We ran DFT (r2SCAN) on Dy6Ni16Si7 [Fm-3m] and found that its E$_{f}$ is -0.50 eV atom⁻¹.
When monoclinic LiMg$_{2}$CdAlS$_{5}$ [No. 5] is calculated with r²SCAN+rVV10, the mass density is 2.71 g/cm^3, the E$_{compound}$ − E$_{competing}$ phases is 26 meV per atom and the cohesive energy per atom is 3.96 eV atom⁻¹.
We ran DFT (r2SCAN) on orthorhombic Ba$_{2}$BiNbO$_{6}$ [No. 36] and found that its average volume per atom is 19.7 Å³/atom.
We ran r²SCAN+rVV10 on Li3Ba3Sm2ScO9 [Pnma] (remark: 4f moments left out) and found that its total magnetic moment per atom is 0.00 Bohr magnetons per atom.
When a triclinic Pd$_{4}$Sb(010) slab [No. 2] is calculated with the study of adsorption in HSE06 (starting from r²SCAN's structures), the HSE06-calculated hydrogen adsorption energy ΔE_H is -0.56 eV, the HSE06-calculated sulfur adsorption energy ΔE_S is -0.97 eV and the difference in adsorption energies (H minus S) at the HSE06 level is 0.41 eV.
When tetragonal BaLa$_{2}$In$_{2}$O$_{7}$ [No. 136] is calculated with hybrid DFT (HSE06), the average volume per atom is 15.2 Å³/atom. Experimentally, it has a volume of 15.18 Å³/atom (diffraction).
When tetragonal Pb$_{4}$ZnBeSi$_{4}$O$_{14}$ [No. 81] is calculated with DFT (r2SCAN), the clamped-ion permittivity ε$_{∞}$ computed with the r2SCAN functional is 3.81.
We ran DFT (r2SCAN) on Ni13Si3 [Im-3m] and found that its total magnetic moment per atom is 0.27 Bohr magnetons per atom.
We ran DFT (r2SCAN) on BiAl2S4 [P4/nnc] and found that its average volume per atom is 24.8 Å³/atom.
We ran a learned potential, on a structure that the potential relaxed and DFT didn't on rhombohedral LaCd$_{7}$Zn$_{24}$NTe$_{31}$ [No. 160] and found that its volume of the MLFF-optimized structure without DFT optimization is 29.10 Å³/atom, its MLIP formation energy (MLIP-relaxed structure, no DFT relaxation) is -0.573 eV atom⁻¹ and its MLP-predicted formation energy with respect to competing phases for a structure relaxed by the MLP only, without DFT is 37 meV per atom.
We ran r²SCAN+rVV10 on monoclinic Ba$_{2}$BiI [No. 15] and found that its mass density is 5.54 g/cm^3, its E$_{compound}$ − E$_{competing}$ phases is -19 meV per atom and its cohesive energy per atom is 3.70 eV atom⁻¹.
When tetragonal Tl$_{2}$InAlP$_{4}$ [No. 82] is calculated with DFT (r2SCAN), the mass density is 5.58 g/cm^3, the E$_{compound}$ − E$_{competing}$ phases is 106 meV per atom and the cohesive energy per atom is 3.16 eV atom⁻¹.